First-principles data

At the HSE level, rhombohedral aluminium carbide (R-3m) shows a mean atomic volume of 11 Å³/atom. Measurements on it find a volume of 11.42 Å³/atom (diffraction).
At the GAM level, Ba3 O9 Y4 (R3) shows a mean atomic volume of 18 Å³/atom.
At the r²SCAN level, BaSrTlTaO6 (F-43m) shows a mean atomic volume of 15 Å³/atom.
At the GGA-PBEsol level, β-mercuric sulfide (F-43m) shows a mean atomic volume of 25 Å³/atom. Experiment gives it a volume of 25.05 Å³/atom (diffraction).
According to mBEEF, Au1 Cs3 I2 (I4/mmm) has a mean atomic volume of 58 Å³/atom.
According to r²SCAN, rhodium vanadate (I41md) has a mean atomic volume of 10 Å³/atom.
According to vdW-DF2, S2 Sb3 (I4/mmm) has a mean atomic volume of 29 Å³/atom.
At the r²SCAN+SOC level, Al4 Ni1 Rh1 Ru2 (Pmm2) (-2% uniaxial strain along [100]) shows a mean atomic volume of 13 Å³/atom.